Simulation summary

Within r2SCAN, rhombohedral ZnGaInO4 (R3m, #160) is found to have a volume of 11.6 A^3/atom.

vacancy-ordered double perovskite Cs2TeI6 was studied in optB88-vdW, where its volume equals 46.0 A^3/atom.

Within r2SCAN, trigonal CdS (P3m1, #156) is found to have a volume of 25.4 A^3/atom. As measured, CdS (F-43m) has a volume of 24.81 Å³/atom (diffraction).

Within PET-OMat-S (machine-learned potential), Co8NiPt (P3m1) is found to have a volume of 11.5 A^3/atom.

Within PBEsol, monoclinic CaSr5O6 (C2/m, #12) ((010) plane strained biaxially by -1%) is found to have a volume of 16.1 A^3/atom.

Within PBEsol, orthorhombic CuZrMg2 (Cmcm, #63) is found to have a volume of 18.8 A^3/atom.

triclinic C4H9NO2S (P-1, #2) was studied in r2SCAN+D3(BJ) (remark: doubtful: the cell isn't fully relaxed), where its volume equals 8.5 A^3/atom. In experiments on it, the volume is 8.90 Å³/atom (275 K, diffraction).

trigonal ordered Hf0.25Zr0.75P (P-3m1, #164) was studied in PBEsol, where its volume equals 18.0 A^3/atom.

Ca2NiPdO6 (R3) was studied in PBEsol, where its volume equals 11.7 A^3/atom.

monoclinic MnGaLi2Se4 (P2/m, #10) was studied in PET-OMat-S (machine-learned potential), where its volume equals 19.3 A^3/atom.

rhombohedral PtRaCl6 (R-3m, #166) was studied in HSE06, where its volume equals 27.7 A^3/atom.

Within BEEF-vdW, tetragonal NiOsSc2 (P4/mmm, #123) is found to have a volume of 16.4 A^3/atom.